Calculated properties

DFT-r2SCAN run on cubic HfZrTa4 [#216] finished: size of the spin moment per hafnium atom with spin-orbit interaction included = 0.20 μ_B, size of the spin moment per zirconium atom with spin-orbit interaction included = 0.28 μ_B, spin contribution to the total magnetic moment with SOC = 1.59 μB per formula unit
GW (G0W0@r2SCAN) run on rhombohedral Sr4HfO6 [#167] finished: calculated energy gap = 6.0 eV
r2SCAN+rVV10 run on orthorhombic carbon (C) [#69] finished: mean Bader basin volume V_Bader of C = 8.8 Å3
DFT-r2SCAN run on Hf2AlGe [P21/m] finished: elastic constant C44 = 135 GPa, elastic constant C55 = 62.3 GPa, elastic constant C66 = 67.2 GPa, elastic constant C15 = -16.2 GPa, elastic constant C25 = 11.7 GPa, elastic constant C35 = -14.7 GPa
DFT-r2SCAN run on tetragonal La2Pd4Zn3Ga [#115] finished: unscreened intraband plasma energy = 4.18 eV, lowest of the three principal unscreened plasma energies = 3.10 eV, lowest bulk plasmon energy = 11.33 eV, plasmonic figure of merit −ε′/ε″ at 633 nm = 0.45, percentage of solar radiation absorbed by an opaque slab = 34 %, daylight transmission at 10 nm thickness = 33 %
DFT-r2SCAN run on rhombohedral potassium magnesium carbonate (K2Mg(CO3)2) [#166] finished: modulus of elasticity in shear = 27.7 GPa, Young modulus = 72.6 GPa, negative ratio of transverse to axial strain = 0.31, volumetric mass density = 2.80 g/cm^3, incompressibility K = 55.1 GPa, universal anisotropy factor A_U = 5.1; vs experimental value: density 2.671 g/cm³ (single crystal), bulk modulus 57 GPa (single crystal, synchrotron single-crystal XRD in a diamond-anvil cell)
r2SCAN+rVV10 run on triclinic C18H12N2O4Zn [#2] finished: elastic constant C45 = -1.0 GPa, elastic constant C46 = 0.4 GPa, elastic constant C56 = 1.2 GPa
r2SCAN+U+rVV10 run on monoclinic CuNpCl6 [#12] finished: band center ε_3p − E_VBM of occupied Cl states = -2.31 eV